Computed values

Q: What does r²SCAN+rVV10 give for Bi₂InSe₄I in P3m1, No. 156?
A: The volume is 30 Å³/atom.

Q: What does r²SCAN give for Na₃AuHg₂Pb₂ in C2/m, No. 12?
A: The net spin moment is 0.0 μB per atom.

Task: estimate the r²SCAN+rVV10 result for Sr2AgPI2 in P-3m1.
Answer: density 4.78 g/cc and E_coh 3.64 eV atom⁻¹

Q: What does r²SCAN give for YAgS₂ in Pnma, No. 62?
A: The net spin moment is 0.0 μB per atom.

Task: estimate the HSE06 result for NaSbP2Se6 in P21.
Answer: calculated minimum vertical gap between the valence and conduction bands 2.57 eV

Q: What does GW (G0W0 from r²SCAN) give for Sr₅Au₂O₈ in I4/mmm, No. 139 (start: r²SCAN)?
A: The calculated bandgap is 3.4 eV.

Task: estimate the at 0 K, r²SCAN result for WSb₂O₆ in Pc, No. 7.
Answer: largest clamped electro-optic coefficient 17.19 pm/V, clamped n³r along the optimal direction 243.4 pm/V and maximum clamped n³r/ε (ε along the applied field) 6.90 pm/V

Task: estimate the rev-vdW-DF2 result for disodium tellurite (Na₂TeO₃) in P2₁/c, No. 14.
Answer: net spin moment 0.0 μB per atom

Task: estimate the HSE06 result for SrThAs₂ in R3̄m, No. 166.
Answer: formation energy from the elements -1.5 eV atom⁻¹

Q: What does r²SCAN+rVV10 give for NaAuSe in Pnma, No. 62?
A: The formation energy from the elements is -0.7 eV atom⁻¹.

Task: estimate the r²SCAN, for the best-conducting or the mean polarisation result for Lu₃B₂N₂ in R3̄m, No. 166.
Answer: lowest plasmon energy (best-conducting or mean polarization) 17.88 eV

Task: estimate the r²SCAN, for the best-conducting or the mean polarisation result for TaMo₄ in I4/mmm, No. 139 (remark: above a zero of ε1 at 2.15 eV that is too damped to count).
Answer: lowest plasmon energy (best-conducting or mean polarization) 10.96 eV

Q: What does r²SCAN give for TiFeGe in P6̄2m, No. 189?
A: The density is 6.93 g/cc, the E_coh is 4.91 eV atom⁻¹ and the density of states at the Fermi level is 0.51 per eV per atom.

Task: estimate the DD-r²SCANH with spin-orbit coupling result for Cd3TeO6 in R-3.
Answer: calculated bandgap 3.5 eV

Q: What does at 0 K, r²SCAN+rVV10 give for alpha-cadmium(II) sulfate?
A: The largest clamped electro-optic coefficient is 1.47 pm/V, the highest clamped EO figure of merit n³r is 7.7 pm/V and the best-direction ratio of clamped n³r to the dielectric constant along the field is 0.95 pm/V.

Q: What does r²SCAN+rVV10 give for K₂AgPBr₆ in R3̄, No. 148?
A: The volume is 29 Å³/atom.

Task: estimate the HSE06 result for Zn₂NCl in I4̄2d, No. 122.
Answer: calculated bandgap 3.2 eV
When Zn2NCl (Pna21) is measured, the band gap is 3.21 eV.

Q: What does r²SCAN+U give for bixbyite-type chromic oxide?
A: The maximum atomic magnetic moment μ_max is 2.49 Bohr magnetons, the magnetisation μ_0M is 1.39 T and the energy change from FM to the most stable non-FM ordering is 6.2 meV per magnetic atom.
Experimentally, Cr2O3 (corundum, R-3c) has an ordered moment of 2.8 μB (for Cr, neutron diffraction).

Q: What does r²SCAN give for Cu₂HgSiSe₄ in I4̄2m, No. 121?
A: The volume is 23 Å³/atom.

Q: What does r²SCAN+rVV10 give for SrGa₂I₄ in Cmcm, No. 63?
A: The density is 4.82 g/cc, the signed distance to the hull of all other phases (positive above) is 124 meV atom⁻¹ and the E_coh is 2.91 eV atom⁻¹.

Task: estimate the phonons alone in PBEsol, at 300 K result for YCuSi in P6̄m2, No. 187.
Answer: 300 K mean free path of conduction electrons 5.8 nm

Task: estimate the Boltzmann equation in r²SCAN result for Dy₃GaS₆ in Cmc2₁, No. 36.
Answer: wave-like tunneling fraction of the lattice thermal conductivity at 300 K from the Boltzmann transport equation with r2SCAN 6 %, average lattice thermal conductivity at 300 K (r2SCAN) 3.33 W/(m·K), κ_L,max/κ_L,min at 300 K (r2SCAN, BTE) 1.45, 300 K lattice thermal conductivity (LTC) in the lowest-κ direction from r2SCAN Boltzmann transport calculations 2.63 W/(m·K) and average frequency-normalised phonon linewidth at 300 K (Boltzmann transport, r2SCAN) 1.6 %

Q: What does r²SCAN give for Zn4SbPBr2 in I-4?
A: The net spin moment is 0.0 μB per atom.

Task: estimate the phonons alone in r²SCAN, at 300 K result for Sc₂PBr₂ in P3̄m1, No. 164.
Answer: electron λ_mfp (300 K, r2SCAN) 10.0 nm

Task: estimate the PBEsol, Reuss's bound at 300 K result for SmB₂C₂ in P4/mbm, No. 127.
Answer: Reuss-averaged bulk modulus at 300 K (PBEsol) 157 GPa

Q: What does HSE06 give for cristobalite-type BPO4 in I-4?
A: The calculated minimum vertical gap between the valence and conduction bands is 9.77 eV.

Q: What does r²SCAN give for barium cerium oxide (BaCeO₃) in Imma, No. 74?
A: The density is 6.30 g/cc, the signed distance to the hull of all other phases (positive above) is -38 meV atom⁻¹ and the E_coh is 6.33 eV atom⁻¹.
As measured, BaCeO3 (tetragonal perovskite) has a density of 6.363 g/cm³ (theoretical density).

Task: estimate the r²SCAN result for SrGeN2 in P212121.
Answer: net spin moment 0.0 μB per atom

Q: What does r²SCAN give for Ca₂PdTiO₆ in P2₁/c, No. 14?
A: The formation energy from the elements is -2.6 eV atom⁻¹.

Q: What does r²SCAN give for Tl₂HfF₆ in R3m, No. 160?
A: The signed distance to the hull of all other phases (positive above) is 66 meV atom⁻¹.

Q: What does r²SCAN+rVV10 give for ArZrCl₃ in P6₃/mmc, No. 194 (no spin)?
A: The density is 2.83 g/cc, the E_coh is 3.69 eV atom⁻¹ and the density of states at the Fermi level is 0.023 per eV per atom.

Task: estimate the PBEsol, Reuss's bound at 300 K result for SrOsSi₃ in I4mm, No. 107.
Answer: Reuss-averaged bulk modulus at 300 K (PBEsol) 102.4 GPa